DFT results

[r²SCAN+D3(BJ)] S2SeTeZn4 (Pm, monoclinic), -1.6% strain applied along the [100] axis: computed energy band gap = 1.52 eV
[HSE06 hybrid DFT] Li3NbO4 (I4/mmm, tetragonal), under an applied pressure of 9 GPa: average volume per atom = 8.3 Å^3/atom [measured: Li3NbO4 (C2/m) at ambient pressure: volume 9.48 Å³/atom (300 K, diffraction)]
[PET-MAD-S 1.6 (machine-learned potential)] Ag4K3RbSe4 (I4mm, tetragonal): average volume per atom = 26.8 Å^3/atom
[HISS] ClN3Pb (P21/m, monoclinic), +1.6% strain applied along the [001] axis: computed energy band gap = 4.15 eV
[rVV10] S4Se6Sn4Ti (P3m1, trigonal) (remark: doubtful: the gap is so narrow that the bands may be inverted): direction-averaged hole mass m_h (harmonic mean) = 0.903 mₑ
[r2SCAN meta-GGA] NbZrCN (Pmm2): E_form = -1.20 eV atom⁻¹
[HSE06 hybrid DFT] Ni4Au (R-3m), at 8 GPa (remark: doubtful: the cell isn't fully relaxed): average volume per atom = 12.3 Å^3/atom
[optB88-vdW] CuPO2 (I-42d): mean density of states in a window of roughly ±0.2 eV centred on E_F = 0.330 states/eV per atom
[DFT (PBEsol)] CdMgSSe (R3m, rhombohedral), biaxial ε_∥ = +1.5%, (0001) plane: lowest zone-centre optic mode frequency (negative when imaginary) = 31.91 cm⁻¹
[DFT (PBEsol)] AlLuO6W (P312, trigonal): lowest zone-centre optic mode frequency (negative when imaginary) = 121.5 cm⁻¹, average high-frequency dielectric constant = 4.710, directionally averaged lattice thermal conductivity κ_L at 300 K = 6.561 W/m·K, c-axis lattice thermal conductivity at 300 K = 6.307 W/m·K, direction-averaged lattice contribution to the thermal conductivity at 300 K with every element isotopically pure = 6.574 W/m·K, orientationally averaged refractive index in the long-wavelength limit = 2.170
[DFT (PBEsol)] Nb4VRu (P4/mmm) (remark: without LO-TO splitting): highest phonon wavenumber at q = 0 (without LO–TO splitting) = 273 cm⁻¹
[HSEsol] Sr3BiO (Pm-3m): average volume per atom = 26.8 Å^3/atom
[SCAN] CaLa2Zn (P4mm, tetragonal): computed energy band gap = 0.00 eV
[HSE06 hybrid DFT] Pb3Se4Sn (P4/mmm, tetragonal): average volume per atom = 28.9 Å^3/atom
[OFR2] Lu2AsBi (R-3m), +2.4% biaxial strain in the (0001) plane: mean density of states in a window of roughly ±0.2 eV centred on E_F = 0.142 states/eV per atom, strain energy per atom = 12.13 meV/atom, mean in-plane normal stress in the tension-positive convention = 2.939 GPa
[DFT (PBEsol)] Ga3Al4P3As4 (R3m) (remark: doubtful): average high-frequency dielectric constant = 10.32, directionally averaged lattice thermal conductivity κ_L at 300 K = 27.25 W/m·K, κ_L perpendicular to c at 300 K = 31.57 W/m·K, c-axis lattice thermal conductivity at 300 K = 18.61 W/m·K, direction-averaged lattice contribution to the thermal conductivity at 300 K with every element isotopically pure = 27.62 W/m·K, orientationally averaged refractive index in the long-wavelength limit = 3.213
[DFT (PBEsol)] MnRh2Al (Fm-3m): average volume per atom = 13.2 Å^3/atom
[r2SCAN meta-GGA] Zr2HfC2N (P-3m1): average volume per atom = 12.6 Å^3/atom
[DFT (PBEsol)] LiTa2 (P21/m, monoclinic), under an applied pressure of 5 GPa: average volume per atom = 16.4 Å^3/atom
[HSEsol] SrVO2 (R-3m) (remark: not the ground state): computed energy band gap = 1.32 eV
[rSCAN] ordered Hg0.75Mg0.25S (P-43m, cubic): computed lowest direct bandgap = 0.769 eV
[rVV10] MoTe4Ti (P-6m2, hexagonal): mean density of states in a window of roughly ±0.2 eV centred on E_F = 0.347 states/eV per atom, polycrystalline shear modulus in the Voigt-Reuss-Hill approximation = 19.14 GPa, VRH Young's modulus = 49.02 GPa, elastic stiffness coefficient c11 = 90.71 GPa, elastic stiffness coefficient c12 = 31.93 GPa, elastic stiffness coefficient c13 = 16.96 GPa
[LDA (VWN)] V2WSi6 (C222): mean density of states in a window of roughly ±0.2 eV centred on E_F = 0.461 states/eV per atom
[MACE-MPA-0 (machine-learned potential)] Cd2Ti (P6/mmm, hexagonal): lowest zone-centre optic mode frequency (negative when imaginary) = 38.69 cm⁻¹
[DSH] MgSiO3 post-perovskite (Cmcm): computed lowest direct bandgap = 8.665 eV [measured: MgSiO3 (enstatite, Pbca): band gap 8.8 eV (300 K, normal-incidence specular reflectance)]
[vdW-DF2] CSiTaTi (Pmm2, orthorhombic): E_form = -0.20 eV atom⁻¹
[r2SCAN meta-GGA] Cd5MgSn2Zn4 (I4/mmm, tetragonal): E_form = 0.10 eV atom⁻¹
[DFT (PBEsol)] BaLa (P-3m1, trigonal): mass per unit volume = 5.246 g/cm3, mean nearest-neighbour (NN) spacing = 3.765 Å, cell parameter a = 3.962 Å, unit-cell edge length c = 12.87 Å, average distance from the La site to its 12 nearest neighbors = 3.863 Å
[rMS-RPBEl] Sc2CH2 (P-3m1, trigonal): average volume per atom = 11.1 Å^3/atom
[N12] AlCuIrPd (F-43m, cubic): B_0 = 202 GPa
[DFT-LDA] MgGeTe2 (P63mc): E_form = -0.32 eV atom⁻¹
[SevenNet-l3i5+D3(BJ) (machine-learned potential)] ordered GaP0.75As0.25 (P3m1, trigonal): average volume per atom = 20.8 Å^3/atom